Calculated properties

Task: estimate the PBEsol result for neutral Au on the Ge site (Au_{Ge}) in CaAu2GaGe (P4/nmm, No. 129) (30-atom cell, μi = μi(pure element)).
Answer: defect formation enthalpy ΔHf 0.6 eV

Task: estimate the HSE12s result for Sc4Ir3 (R-3m).
Answer: calculated Eg 0.0 eV

Q: What does PBEsol give for Sr2Zn2GeSn (P-6m2)?
A: The ΔHf is -0.5 eV atom⁻¹.

Task: estimate the r2SCAN result for InAl3P2Sb2 (C2).
Answer: average distance from Al to its 4 nearest neighbors 2.528 Å

Q: What does PBEsol give for NaMg2AlSeS3 (Cm, No. 8)?
A: The bulk modulus B0 is 43 GPa.

Task: estimate the r2SCAN result for KAg3Cl2F4 (Cmmm, No. 65) (remark: doubtful).
Answer: crystal density 4.305 g/cm³, average nearest-neighbor distance ⟨dNN⟩ 2.274 Å, unit-cell parameter a 8.904 Å, b-axis length 12.03 Å, c-axis length 3.672 Å and average distance from F to its 2 nearest neighbors 2.307 Å

Task: estimate the r2SCAN+D3(BJ) result for a 2D slab of C2N2H5Cl (Cmc21, No. 36) (thickness 1 layer).
Answer: calculated lowest direct band-gap energy E_dir 5.562 eV

Q: What does PBEsol+D3(BJ) give for a Sb-on-Si substitution (Sb_{Si}) (site 2 of 2) in ordered Mg0.5Hg0.5SiAs2 (I-4, No. 82) (1 in every 16 substituted) (remark: doubtful: it includes the strain energy of another functional's geometry)?
A: The substitutional energy is 1.4 eV.

Q: What does TPSS give for the (001) surface of cotunnite PbCl2 (Pnma) (10.0 Å film)?
A: The calculated Eg is 3.0 eV.
As measured, PbCl2 (Pnma) has a band gap of 4.86 eV (probably a direct gap, at an unstated temperature, from optical spectra, on microcrystals embedded in NaCl).

Q: What does r2SCAN give for Fr2Na3I5 (C2/m)?
A: The ΔHf is -1.7 eV atom⁻¹.

Q: What does AM05 give for Pt substituting for Ir (14-fold site) in RuIr2NiAl4 (P4mm) (1 in 8)?
A: The DOS near EF (about ±0.4 eV) is 0.306 states/eV per atom.

Q: What does rVV10 give for ordered In0.25Ga0.75Te0.25Se0.75 (Cm, No. 8)?
A: The atomic volume is 29 A^3/atom.

Q: What does HSE06+BSE give for the (100) surface of SrB2C2 (P4/mbm) (5.4 Å film)?
A: The Eb^exc of the direct-exciton ground state is 1.350 eV and the excitation energy of the lowest-lying bright excitonic state is 1.762 eV.

Q: What does LDA give for a C-on-Se substitution (C_{Se}) in NaCl-type magnesium selenide (1 in every 27 substituted)?
A: The total spin moment per cell is 2 μB and the largest local spin magnetic moment μ_spin is 1.069 μB.

Task: estimate the MACE-MPA-0 (machine-learned potential) result for HfScMn4Al8 (P4/mmm, No. 123).
Answer: bulk modulus B0 98 GPa

Q: What does r2SCAN give for a neutral Pd vacancy (V_{Pd}) (next to 2 Co, 6 Ni and 4 Pd) in Co2Pd3Ni3 (Cm, No. 8) (24-atom cell, μi = μi(pure element))?
A: The defect formation enthalpy ΔHf is 1.4 eV.